Simulation summary

compound & space group & system & expt. & functional & remark & computed band gap [eV] \\
\hline
Ni4Bi3Sb & P-6m2 & on the lattice of Pd4Bi3Sb & - & PBE & - & 0.0 \\
tetragonal Y2PdInGe4 & P4/mmm & - & - & PBE & - & 0.0 \\
monoclinic Hf3Nb3CrN7 & Cm & +1.5% biaxial strain in the (010) plane & - & SCAN & - & 0.0 \\
trigonal PdNiAgIn2 & P3m1 & +0.75% biaxial strain in the (0001) plane & - & LDA & - & 0.0 \\
rhombohedral Cs4ZrSnI12 & R-3m & - & - & rev-vdW-DF2 & - & 0.6 \\
monoclinic NbNiGe2Si2 & C2 & at 5 GPa & - & WC & - & 0.0 \\
monoclinic CdSnO3 & C2/m & - & CdSnO3 (Pnma): optical gap = 3.0 eV (at an unstated temperature) & HSE06@PBE & - & 2.1 \\
tetragonal AgLiCuS2 & I-4m2 & - & - & RPBE & - & 0.0 \\
InNbC2 & P63mc & - & - & PBEsol & - & 0.4 \\
monoclinic InGaO3 & Cm & +0.75% uniaxial strain along [010] & unstrained InGaO3 (β-Ga2O3 type, C2/m): band gap = 3.3 eV (approximate) & PBE0@PBE & - & 3.8 \\
cubic YPtSb & F-43m & - & band gap = 0.16 eV (high-temperature resistivity) & GW (G0W0@PBE) & - & 0.7 \\
cubic RbCdCl3 & - & on the lattice of CsCdCl3 & - & r2SCAN0 & - & 4.3 \\
InGaN2 & P3m1 & - & In0.5Ga0.5N (alloy, wurtzite, P63mc): band gap = 1.75 eV (film, 295 K, optical absorption) & HSEsol & - & 1.3 \\
chalcopyrite CuInSe2 & - & +1.5% uniaxial strain along [110] & unstrained CuInSe2 (chalcopyrite, I-42d): band gap = 1.04 eV (300 K) & LDA & - & 0.0 \\
WMoS4 & P-6m2 & - & WMoS4 (alloy, P63/mmc): band gap = 1.4 eV (photoluminescence at ambient conditions) & PBE0 & - & 2.1 \\
fluorite-type SiO2 & Fm-3m & - & SiO2 (quartz, P3121): band gap = 9.0 eV (approximate) & PBE & - & 1.7 \\
trigonal GeBi2Sb2Se7 & P3m1 & -0.5% biaxial strain in the (0001) plane & - & HSE06@PBE & doubtful: the step to a band edge, which was taken from another method's bands, may not hold here & 0.3 \\
monoclinic NiSbTe4 & P2/m & -1.6% uniaxial strain along [100] & - & PBE+D3(BJ) & - & 0.0 \\
orthorhombic ZnSnPAs & I2_12_12_1 & - & - & PBEsol & - & 0.3 \\
tetragonal CsPbClBr2 & P4/mmm & - & CsPbClBr2 (alloy, Pnma): band gap = 2.59 eV & PBEsol & - & 1.7 \\
cubic CaZrO3 & Pm-3m & - & - & HSE06@PBE & - & 5.2 \\
trigonal MgGe2SnO5 & P3m1 & - & - & r2SCAN+rVV10 & doubtful: the gap is so narrow that the bands may be crossed or inverted & 0.1 \\
orthorhombic InCuS & Pma2 & - & - & LDA & - & 0.0 \\
HfNb3O8 & Pmmm & - & - & vdW-DF-C09 & - & 0.0 \\